Computed values

Formula & Symmetry & System & Theory & Remark & Result & expt. \\
\hline
Sn3Si5 & R3m & - & PBE & - & lattice constant a 4.186 Å; cell length c 41.10 Å & - \\
trigonal Ga$_2$PAs & P3m1, trigonal & (11$\bar{2}$0) slab, thickness t = 5.9 Å & PBEsol & - & CBM depth below vacuum 4.6 eV & - \\
tetragonal TiNiSi & P4/nmm, tetragonal & - & PBEsol & - & average DOS within approximately ±0.2 eV of the Fermi level 0.544 states/eV per atom & - \\
BaPdF4 & I4/mcm & neutral Pd vacancy, 24-atom cell & PBE & - & avg. 1NN radial relaxation around the defect (+ outward, − inward) -0.260 Å; displacement d$_{max}$ of the most displaced host atom 2.946 Å & - \\
rhombohedral Ge$_2$S$_3$Se & R$\bar{3}$m, rhombohedral & - & PET-OMAD-S (machine-learned potential) & - & elastic tensor component C$_{44}$ 31.42 GPa; Γ-point frequency of the computational cell's topmost phonon branch 343.6 cm^-1; VRH Poisson's ratio 0.233; longitudinal wave speed c$_L$ in a polycrystal 4.784 km/s; shear sound speed (polycrystalline) 2.821 km/s; Debye temperature from elastic constants 345.7 K & - \\
tetrataenite (NiFe) & - & (110) slab, thickness t = 10.7 Å & rVV10 & doubtful & average DOS within approximately ±0.2 eV of the Fermi level 0.927 states/eV per atom; electron spin polarization in an energy window around E$_F$ -54.63 % & - \\
Ta$_2$SeS$_3$ & - & ultrathin sheet & PBE & doubtful & average DOS within approximately ±0.4 eV of the Fermi level 0.599 states/eV per atom & - \\
orthorhombic Y$_2$Sc$_3$N$_5$ & Immm, orthorhombic & C on the N site (next to 4 Sc and 2 Y), 1/15 substitution & r²SCAN & - & lattice constant a 3.300 Å; unit cell dimension b 4.709 Å; cell length c 16.56 Å; doped-site bond distance d$_{avg}$, averaged over the 6 nearest neighbours 2.351 Å; change in cell volume per atom 0.821 % & - \\
monoclinic TeSeO$_6$ & C2, monoclinic & - & HSE06@PBE & - & theoretical minimum direct band gap 4.130 eV & - \\
orthorhombic silver(I) sulfide (Ag$_2$S) & Cmcm, orthorhombic & - & PBE+D3(BJ) & doubtful: it includes the strain energy of another functional's geometry & ΔE$_f$ 0.0 eV per atom & Ag2S (α): formation enthalpy -32.6 kJ/mol (298.15 K) \\
rhombohedral cadmium dichloride (CdCl$_2$) & R$\bar{3}$m, rhombohedral & ultrathin sheet, layer count 1 & LDA & - & CBM depth below vacuum 4.4 eV & - \\
trigonal MgCd$_2$O$_3$ & P$\bar{3}$m1, trigonal & neutral Cd vacancy defect, 24 atoms per supercell & PBE & - & avg. 1NN radial relaxation around the defect (+ outward, − inward) 0.124 Å; displacement d$_{max}$ of the most displaced host atom 0.136 Å & - \\
monoclinic Ge$_4$Si & C2/m, monoclinic & (100) slab, H-passivated thin film, t = 5.8 Å & PBE & - & CBM depth below vacuum 3.4 eV & - \\
Mn2O8SSe & Amm2 & - & LDA+U & - & effective mass of electrons 0.52 m₀ & - \\
monoclinic HfSnSe$_2$Te$_2$ & Pm, monoclinic & ultrathin sheet, 2L & optB88-vdW & - & average DOS within approximately ±0.2 eV of the Fermi level 0.253 states/eV per atom & - \\
beta-NaS & P63/mmc & neutral Na vacancy (site 2 of 2), under +1% of biaxial strain in the (0001) plane, 32-atom cell, Na-rich & optB88-vdW & doubtful: it includes the strain energy of another functional's geometry & formation energy E$_f$ 2.5 eV & - \\
orthorhombic Ti$_4$CN$_3$ & Pmmm, orthorhombic & - & PET-MAD-S 1.6 (machine-learned potential) & - & G$_H$ 163.8 GPa; aggregate Young's modulus Y (VRH) 404.0 GPa & - \\
trigonal Cd$_2$SnSe$_3$ & P$\bar{3}$m1, trigonal & neutral Cd vacancy defect, 24-atom cell, μ$_i$ = μ$_i$(pure element) & PBE & - & formation energy E$_f$ 1.1 eV & - \\
W & Pm-3n & (111) surface, 4.0 Å film & PET-MAD-S 1.6 (machine-learned potential) & - & surface energy 3.8 J m-2 & W (Im-3m): mean surface energy 2.9 J/m² (crystal-vapour) \\
tetragonal HfZr$_3$O$_8$ & I$\bar{4}$2m, tetragonal & Nb on the Zr site (site 1 of 2), 1/12 substitution & PBEsol & - & substitution energy E$_{sub}$ 3.4 eV & - \\
marcasite iron ditelluride & - & - & r²SCAN & - & volume per atom 21 Å^3/atom & volume 21.44 Å³/atom (diffraction) \\
TaMoSSe3 & P3m1 & neutral Ta vacancy, 24-atom cell, from the pure elements & PBE+rVV10L & doubtful: it includes the strain energy of another functional's geometry & formation energy E$_f$ 3.6 eV & - \\
trigonal MgCdTe$_2$ & P3m1, trigonal & (11$\bar{2}$0) slab, thickness t = 4.6 Å & PET-OMat-S (machine-learned potential) & - & surface energy 0.2 J m-2 & - \\
orthorhombic Ta$_3$CN$_2$ & Ama2, orthorhombic & (010) slab, thickness t = 4.5 Å & PBE & - & E$_{vac}$ − E$_F$ 4.7 eV & - \\
monoclinic RuNiGe$_2$ & P2$_1$, monoclinic & (100) slab, thickness t = 9.5 Å & PBEsol & - & average DOS within approximately ±0.2 eV of the Fermi level 0.561 states/eV per atom & - \\
Zn3SSeTe & P3m1, No. 156 & (11-20) surface plane, 6.1 Å thick layer & PBE & - & mean nearest-neighbour distance 2.402 Å; film thickness (nucleus to nucleus) 4.811 Å; shortest interatomic distance 2.282 Å & - \\
orthorhombic CdHg$_4$S$_5$ & Imm2, orthorhombic & (100) slab, thickness t = 8.3 Å & PET-OMat-S (machine-learned potential) & - & surface energy 0.2 J m-2 & - \\
KNaPt4S3Se3 & Cm & - & HSE06 & - & theoretical VBM–CBM gap 1.8 eV & - \\
rhombohedral InAl$_4$Sb$_5$ & R3m, rhombohedral & (11$\bar{2}$0) slab, thickness t = 4.4 Å & LDA & - & IP 5.3 eV & - \\
monoclinic TaNbO$_5$ & P2$_1$/m, monoclinic & (010) slab, thickness t = 7.7 Å & PBE & - & CBM depth below vacuum 4.0 eV & - \\
cubic CsRbCaZnBr$_6$ & F$\bar{4}$3m, cubic & - & PBE+D3 & - & theoretical VBM–CBM gap 2.5 eV & - \\
orthorhombic Be$_8$SbTe$_7$ & Fmm2, orthorhombic & pair in the close arrangement & MACE-MPA-0 (machine-learned potential) & - & pair interaction energy (negative = attractive) -0.131 eV & - \\